formula	space group	system	method	remark	result	experiment
Lu2O3	P6/mmm	-	GW (G₀W₀@PBE)	doubtful	computed min. direct gap 2.389 eV	Lu2O3 (cubic, Ia-3): band gap 5.8 eV
Sc3InN4	Cmmm	+2.4% biaxial strain in the (001) plane, other dimensions held	PET-OMat-S (machine-learned potential)	-	strain-induced change in total energy 18.24 meV per atom; mean in-plane stress σ∥ (positive = tensile) 9.824 GPa	-
NbIr2VO8	Pm, monoclinic	-	GGA-PBEsol	-	spin polarization near the Fermi level 31.91 %; largest single-site spin moment (m_max) 0.917 μB	-
alpha-PbO	P4/nmm	-	optB88-vdW	-	orientationally averaged effective hole mass (harmonic average) 3.625 m_e; G_VRH 10.47 GPa; Hill Young's modulus EH 28.01 GPa; c11 61.20 GPa; c12 60.53 GPa	-
Ca2H3NO6	P-62m, hexagonal	-	GGA-PBEsol	doubtful: the cell is unstable against strain in DFT	bulk modulus K 69 GPa	-
BaB6	Pm-3m	+1.5% biaxial strain in the (111) plane	GGA-PBEsol	-	frequency of the lowest Γ-point optical mode (negative values denote imaginary frequencies) 171.5 cm-1	-
LaNi3B2	P6/mmm	-	MACE-MPA-0 (machine-learned potential)	-	bulk modulus K 179 GPa	-
ordered Ga0.5Al0.5As0.5Sb0.5	P3m1, trigonal	-1% biaxial strain in the (0001) plane	PET-MAD-S 1.6 (machine-learned potential)	-	frequency of the lowest Γ-point optical mode (negative values denote imaginary frequencies) 57.54 cm-1	-
FePd	P63/mmc	-	r²SCAN	-	D(E) averaged from about 0.2 eV below to about 0.2 eV above EF 0.866 states/eV per atom; average vF 3.415 10⁵ m/s; spin polarization near the Fermi level -67.91 %; largest single-site spin moment (m_max) 3.160 μB	FePd (P4/mmm): ordered moment 3.01 μB (for Fe, extrapolated from room temperature to 0 K, by neutron diffraction)
Zr3SrBa2O9	Cmmm, orthorhombic	-	rigid-ion Morse (force field)	-	G_VRH 102.5 GPa; Hill Young's modulus EH 258.7 GPa; ν (Hill average) 0.261; longitudinal wave velocity of the polycrystalline aggregate 7.337 km/s; S-wave velocity of the polycrystalline material 4.170 km/s; Debye temperature ΘD from the average sound velocity 564.2 K	-
InAgAu2	P-6m2, hexagonal	-	DFT-LDA	-	D(E) averaged from about 0.2 eV below to about 0.2 eV above EF 0.260 states/eV per atom; average vF 10.36 10⁵ m/s	-
BeAu	R-3m, rhombohedral	-	PBEsol+SOC	-	D(E) averaged from about 0.2 eV below to about 0.2 eV above EF 0.324 states/eV per atom; ΔE (vs. P213 phase) 247.9 meV per atom	-